{"formula": "dicesium trisulfide (Cs2S3)", "sg": "Cmc21", "xc": "MACE-MPA-0 (machine-learned potential)", "atomic volume [Å³/atom]": 36.8, "measured": "volume 34.21 Å³/atom (diffraction)"}
{"formula": "AlGa2BN4", "sg": "P3m1", "case": "pressure: 4 GPa", "xc": "MACE-MPA-0 (machine-learned potential)", "atomic volume [Å³/atom]": 9.8}
{"formula": "RbGeBr2I", "sg": "P4/mmm", "case": "pressure: 8 GPa", "xc": "PET-MAD-S 1.6 (machine-learned potential)", "atomic volume [Å³/atom]": 29.0}
{"formula": "CdV2O6", "sg": "Fm-3m", "xc": "PBE", "atomic volume [Å³/atom]": 11.7, "measured": "CdV2O6 (C2/m): volume 12.01 Å³/atom (diffraction)"}
{"formula": "face-centered cubic platinum", "xc": "PBE", "atomic volume [Å³/atom]": 15.6, "measured": "volume 15.08 Å³/atom (diffraction)"}
{"formula": "cubic perovskite strontium titanate", "case": "-3% isotropic strain within the (001) plane", "xc": "MACE-MPA-0 (machine-learned potential)", "atomic volume [Å³/atom]": 11.8, "measured": "unstrained SrTiO3 (Pm-3m): volume 11.85 Å³/atom (diffraction)"}
{"formula": "ordered AlAs0.5Sb0.5", "sg": "P3m1", "case": "+1% axial strain in the [0001] direction", "xc": "PET-OMat-S+D3(BJ) (machine-learned potential)", "atomic volume [Å³/atom]": 26.0}
{"formula": "InTe", "sg": "P-6m2", "xc": "PBE+D4", "atomic volume [Å³/atom]": 35.5, "measured": "InTe (Fm-3m): volume 29.22 Å³/atom (diffraction)"}
{"formula": "AuNiO2", "sg": "P63/mmc", "xc": "PBEsol", "atomic volume [Å³/atom]": 11.2}
{"formula": "silica (SiO2)", "sg": "P6522", "xc": "SevenNet-l3i5 (machine-learned potential)", "atomic volume [Å³/atom]": 18.4, "measured": "SiO2 (P3121): volume 12.58 Å³/atom (diffraction)"}
{"formula": "MnPd4", "sg": "I4/mmm", "xc": "PBE", "atomic volume [Å³/atom]": 15.2}
{"formula": "Ag3Li", "sg": "I4/mmm", "case": "+1.5% isotropic strain within the (001) plane", "xc": "SevenNet-0 (machine-learned potential)", "atomic volume [Å³/atom]": 17.5}